Within HSE06@PBE, orthorhombic tin monoxide (Cmc2_1) is found to have a calculated E_gap of 1.95 eV. Experimentally, SnO (P4/nmm) has a band gap of 0.7 eV (indirect, optical absorption).

Within RPBE, rhombohedral bismuth scandate (R3c) is found to have a calculated E_gap of 3.09 eV.

spinel ZnSc2O4 was studied in HSE06, where its calculated E_gap equals 4.88 eV.

Within SCAN, tetragonal Nb2Cr2CN (P4mm) (-4.5% strain applied along the [100] axis) is found to have a calculated E_gap of 0.00 eV.

hexagonal germanium telluride (P6_3mc) was studied in HSE06, where its calculated E_gap equals 0.59 eV. When GeTe (distorted rock salt, R3m) is measured, the band gap is 0.6 eV.

Within WC, Sc3InN4 (R-3m) (+1.6% uniaxial strain along [0001]) is found to have a calculated E_gap of 0.52 eV.

CdHfO3 (Cm) was studied in LDA, where its calculated E_gap equals 1.95 eV.

Within HSE06@PBE, tetragonal MgZn2Te3 (P-4m2) is found to have a calculated E_gap of 2.42 eV.

trigonal CdZn2S2Se (P3m1) (under biaxial strain of +2.4% in the (0001) plane, other dimensions fixed) was studied in PBEsol, where its calculated E_gap equals 0.63 eV.

rhombohedral TaAl5 (R-3c) (uniaxial [0001] strain of +2.25%, laterally clamped) was studied in PBEsol, where its calculated E_gap equals 0.00 eV.

vacancy-ordered double perovskite cesium platinum iodide (+0.8% isotropic strain within the (111) plane) was studied in HSE06@PBE, where its calculated E_gap equals 1.30 eV. In experiments on unstrained Cs2PtI6 (Fm-3m), the optical gap is 1.3 eV (powder, UV-vis-NIR with integrating sphere).

AlN (F-43m) (-2% biaxial strain in the (111) plane) was studied in PW91, where its calculated E_gap equals 3.26 eV. When unstrained AlN (zincblende, F-43m) is measured, the band gap is 5.4 eV (0 K).

In2Ga2AlN5 (C2221) (+0.5% uniaxial strain along [010]) was studied in HSE06@PBE, where its calculated E_gap equals 1.63 eV.

Within rSCAN, orthorhombic NaRb3H4 (Pmmm) (Pmmm atomic arrangement) is found to have a calculated E_gap of 2.76 eV.

Within PBE0@PBE, a 2D sheet of CdSeMoO6 is found to have a calculated E_gap of 5.79 eV.

Within rev-vdW-DF2, cubic La4Se3S (Pm-3m) (same cell size and shape as Lu4Se3S) is found to have a calculated E_gap of 0.00 eV.

rhombohedral In2SeS (R3m) (+1.5% strain applied along the [0001] axis) was studied in GW (G0W0@PBE), where its calculated E_gap equals 1.28 eV.

Within r2SCAN, orthorhombic Mo4IrPt2Ag (Pmm2) (+1.5% isotropic strain within the (001) plane) is found to have a calculated E_gap of 0.00 eV.

Within WC, rock-salt YAs (Fm-3m) (on the lattice of YP) is found to have a calculated E_gap of 0.00 eV.

Within PBE0@PBE, LiOH (P4/nmm) (-1.6% uniaxial strain along [110]) is found to have a calculated E_gap of 6.94 eV.

tetragonal Rb5Cd2As3 (I4/mmm) was studied in LDA, where its calculated E_gap equals 0.00 eV.

double perovskite strontium magnesium molybdate (I4/m) was studied in HSEsol, where its calculated E_gap equals 3.56 eV. In experiments on it, the band gap is 2.7 eV (powder, diffuse reflectance).

Within HSE06@PBE, tetragonal Sr2ZrHfO6 (P4/mmm) (under an applied pressure of 4 GPa) is found to have a calculated E_gap of 5.39 eV.

CuPt-ordered GaAlAs2 (R3m) was studied in mBJ, where its calculated E_gap equals 1.53 eV.

BaHf2O5 (C2/m) (+2.25% uniaxial strain along [010], other dimensions held) was studied in PBEsol, where its calculated E_gap equals 3.20 eV.

Within r2SCAN, tetragonal indium vanadate (I4_1/a) is found to have a calculated E_gap of 2.04 eV.

Within HSE06, Ga4TeSe3 (P-3m1) (P-3m1 order with 0% unlike pairs) is found to have a calculated E_gap of 1.48 eV.

tetragonal titanium dioxide (P4_2/nmc) was studied in PBEsol, where its calculated E_gap equals 2.40 eV. Experimentally, TiO2 (anatase, I41/amd) has a band gap of 3.2 eV.

Within PBEsol, tetragonal vanadium dioxide (I4/mmm) (-0.5% isotropic strain within the (100) plane) is found to have a calculated E_gap of 0.00 eV. In the lab, unstrained VO2 (phase not stated) shows a band gap of 0.6 eV (insulating phase).

monoclinic MgCd3S3Se (Pm) (same cell size and shape as MgZn3S3Se) was studied in PBE, where its calculated E_gap equals 1.71 eV.

Within HSE06@PBE, low-cristobalite gallium phosphate is found to have a calculated E_gap of 6.27 eV. As measured, GaPO4 (P3121) has a band gap of 7.1 eV.

Within LDA, CrPb2O5 (C2/m) (+1.6% uniaxial strain along [100], other dimensions held) is found to have a calculated E_gap of 1.47 eV. Experimentally, CrPb2O5 (C2/m) has a band gap of 2.4 eV (film, spectral photoconductivity).